Compound & Symmetry & System & Method & Remark & Result & lab value \\
\hline
rhombohedral WSTe & R3m, no. 160 & - & vdW-DF-cx & - & me* 0.47 mₑ & - \\
LiSbF2Br2 & P4mm & - & PBE+D3(BJ) & - & heat of formation -1.72 eV per atom & - \\
KNbO3 & Amm2 & - & PET-MAD-S 1.6 (machine-learned potential) & - & volume 13.1 Å3/atom & volume 12.94 Å³/atom (diffraction) \\
tetragonal PbCuOF & P4/nmm, no. 129 & using the BaCuOF cell parameters & DFT-PBE & - & calculated minimum vertical band gap 0.280 eV & - \\
In2Al8P5Sb5 & Cm & - & PET-OMAD-S (machine-learned potential) & - & elastic-constant Debye temperature TD 308.1 K & - \\
orthorhombic GePdO2 & Imma, no. 74 & - & DFT-PBE & - & volume 13.8 Å3/atom & - \\
AlB2-type yttrium diboride & - & - & CHGNet 0.3.0 (machine-learned potential) & without LO-TO splitting & highest-frequency Γ mode without LO–TO splitting 423 cm⁻¹ & - \\
monoclinic ordered W0.5Mo0.5S1.5Se0.5 & Cm, no. 8 & under biaxial strain of -2% in the (100) plane & PBE+D3(BJ) & - & a 25.28 Å; lattice constant b 3.119 Å; c 5.402 Å; theoretical density 7.264 g/cm^3; ⟨dNN⟩ 2.411 Å; minimum first-shell coordination distance d_min of W 2.384 Å & - \\
RbPb2PBr2 & P-6m2 & - & RPBE & - & heat of formation -0.88 eV per atom & - \\
alpha-quartz germanium(IV) oxide & P3_221, no. 154 & - & DFT-PBEsol & - & volume 13.6 Å3/atom & volume 13.53 Å³/atom (diffraction) \\
monoclinic AlP2N3 & C2/m, no. 12 & - & DFT (LDA) & - & volume 11.7 Å3/atom & - \\
hcp elemental ruthenium & P6_3/mmc, no. 194 & at a pressure of 2.5 GPa & AM05 & - & DOS near EF (about ±0.2 eV) 0.780 states/eV per atom; average Fermi velocity 6.657 10⁵ m/s & - \\
monoclinic Sn2CSiO8 & C2, no. 5 & under biaxial strain of +1% in the (100) plane & PBEsol+D3(BJ) & - & calculated minimum vertical band gap 2.427 eV & - \\
ZrSnS4 & - & ultrathin sheet & DFT (LDA) & doubtful: the gap is so narrow that the bands may be crossed or inverted & calculated minimum vertical band gap 0.789 eV & - \\
tetragonal ordered Hf0.5Ti0.5O2 & P-4m2, no. 115 & using the HfZrO4 cell parameters & AM05 & - & calculated minimum vertical band gap 2.315 eV & - \\
orthorhombic CuInAl & Amm2, no. 38 & +1.5% [100] uniaxial strain & DFT-PBE & - & a 9.184 Å; lattice constant b 5.107 Å; c 9.074 Å; theoretical density 6.410 g/cm^3; ⟨dNN⟩ 2.667 Å; minimum first-shell coordination distance d_min of Cu 2.553 Å & - \\
monoclinic InGaO3 & C2/m, no. 12 & under biaxial strain of +0.8% in the (001) plane & DFT-PBEsol & - & energy relative to the unstrained structure 1.180 meV atom⁻¹; average in-plane normal stress (+ tensile, − compressive) 2.164 GPa & - \\
monoclinic ScTaMo2 & P2/m, no. 10 & under biaxial strain of +2% in the (001) plane & DFT-PBEsol & - & DOS near EF (about ±0.2 eV) 1.038 states/eV per atom; average Fermi velocity 3.892 10⁵ m/s & - \\
alpha-ditantalum carbide & - & under biaxial strain of +1% in the (0001) plane & DFT-PBE & - & DOS near EF (about ±0.2 eV) 0.244 states/eV per atom; average Fermi velocity 4.397 10⁵ m/s; energy relative to the unstrained structure 4.635 meV atom⁻¹; average in-plane normal stress (+ tensile, − compressive) 5.341 GPa & - \\
cinnabar-type cadmium(II) telluride & - & under biaxial strain of -0.75% in the (0001) plane & DFT-PBE & - & out-of-plane strain normal to (0001) 0.732 % & - \\
tetragonal Ca2LaCP & P4mm, no. 99 & at a pressure of 2 GPa & PBEsol+SOC & - & DOS near EF (about ±0.2 eV) 0.107 states/eV per atom & - \\
trigonal TaMo2 & P-3m1, no. 164 & - & EAM (force field) & - & bulk modulus 245 GPa & - \\
spinel ZnIn2O4 & Fd-3m & - & SevenNet-l3i5 (machine-learned potential) & without LO-TO splitting & highest-frequency Γ mode without LO–TO splitting 557 cm⁻¹ & - \\
InGa2Al2P5 & Imm2 & -1.2% biaxial strain in the (010) plane & revTPSS & - & directionally averaged hole effective mass (harmonic mean) 0.280 mₑ & - \\